Computed values

compound  space group  experimental value  functional  result
SrCa(O2)2  C2/m  -  r2SCANh, of the electrons alone, at long wavelengths  optical birefringence 0.076; n 1.745
tetragonal strontium orthostannate  P4_2/ncm  -  HSE06, of the electrons alone, at long wavelengths  optical birefringence 0.001; n 1.868
cubic MgMo2O4  Fd-3m  -  HSE06, on the structure from r2SCAN+U, of the electrons alone, at long wavelengths  optical birefringence 0.018
triclinic BiTiNbO6  P1  -  HSE06, of the electrons alone, at long wavelengths  optical birefringence 0.103; n 2.238
orthorhombic ordered Mg0.5Zn0.5O  Pmc2_1  -  HSE06, of the electrons alone, at long wavelengths  optical birefringence 0.024; n 1.781
RbAgO  I4/mmm  -  r2SCAN, of the electrons alone, at long wavelengths  optical birefringence 0.211; n 1.885
c-indium oxide  -  refractive index 2.0778 (at 643.8 nm, minimum-deviation prism)  r2SCAN, of the electrons alone, at long wavelengths  optical birefringence 0.000; n 2.078
wolframite indium niobate  -  -  r2SCANh, of the electrons alone, at long wavelengths  optical birefringence 0.101; n 2.140
orthorhombic YMoO3  Pnma  -  HSE06, on the structure from r2SCAN+U, of the electrons alone, at long wavelengths  optical birefringence 0.118; n 2.291
tetragonal AgCd2AlO4  I-42m  -  B3LYP, of the electrons alone, at long wavelengths  optical birefringence 0.035; n 1.980
BaSn3O4  P-62c  -  r2SCANh, of the electrons alone, at long wavelengths  optical birefringence 0.085; n 2.291
tetragonal Al2SiSe  I-42d  -  r2SCANh, of the electrons alone, at long wavelengths  optical birefringence 0.049; n 2.919
NaErTi2O6  Pmc21  -  r2SCAN, of the electrons alone, at long wavelengths  optical birefringence 0.046; n 2.300
langasite-type BNGS  -  -  r2SCANh, of the electrons alone, at long wavelengths  optical birefringence 0.049; n 1.807
cubic Zn2Ge3O8  P4_332  -  r2SCAN0, of the electrons alone, at long wavelengths  optical birefringence 0.000; n 1.826
monoclinic Ca11Fe2N10  Cm  -  HSE06, on the structure from r2SCAN, of the electrons alone, at long wavelengths  optical birefringence 0.176; n 2.235
rhombohedral CaHf(BO3)2  R-3  -  r2SCANh, of the electrons alone, at long wavelengths  optical birefringence 0.117; n 1.761
tetragonal CaCdF4  P4/mmm  -  r2SCAN, of the electrons alone, at long wavelengths  optical birefringence 0.003; n 1.551
orthorhombic ordered Ba0.75Ca0.25O  Amm2  -  PBE0, of the electrons alone, at long wavelengths  optical birefringence 0.017; n 1.888
rhombohedral Mn2GaPaO6  R3  -  HSE06, on the structure from r2SCAN, of the electrons alone, at long wavelengths  optical birefringence 0.067; n 2.076
SrTi2O5  Pnma  -  r2SCANh, of the electrons alone, at long wavelengths  optical birefringence 0.039; n 2.015
tetragonal BiGa2S4  P4/nnc  -  r2SCAN, of the electrons alone, at long wavelengths  optical birefringence 0.035; n 2.518
monoclinic Ag2MgSiS4  Pc  -  r2SCAN, of the electrons alone, at long wavelengths  optical birefringence 0.070; n 2.284
CuGaSnS4  I-4  -  r2SCANh, of the electrons alone, at long wavelengths  optical birefringence 0.044; n 2.528
Gd2Si2O7  Pnma  -  HSE06, on the structure from r2SCAN, of the electrons alone, at long wavelengths  optical birefringence 0.015; n 1.752
cubic silver tetracyanoborate  P-43m  -  r2SCAN, of the electrons alone, at long wavelengths  optical birefringence 0.000; n 1.561
Ba5Mo2N7  P-1  -  r2SCAN, of the electrons alone, at long wavelengths  optical birefringence 0.106; n 2.430
monoclinic SiSeS  P2_1/c  -  B3LYP, of the electrons alone, at long wavelengths  optical birefringence 0.487; n 1.625
Cd(OH)Cl  P63mc  -  r2SCAN, of the electrons alone, at long wavelengths  optical birefringence 0.065; n 1.838
rhombohedral K2W(O2)4  R-3c  -  r2SCANh, of the electrons alone, at long wavelengths  optical birefringence 0.004; n 1.589
triclinic Cu2ZnGeTeS3  P1  -  r2SCAN, of the electrons alone, at long wavelengths  optical birefringence 0.065; n 3.130
SrGa4O7  C2/c  -  r2SCAN0, of the electrons alone, at long wavelengths  optical birefringence 0.033; n 1.691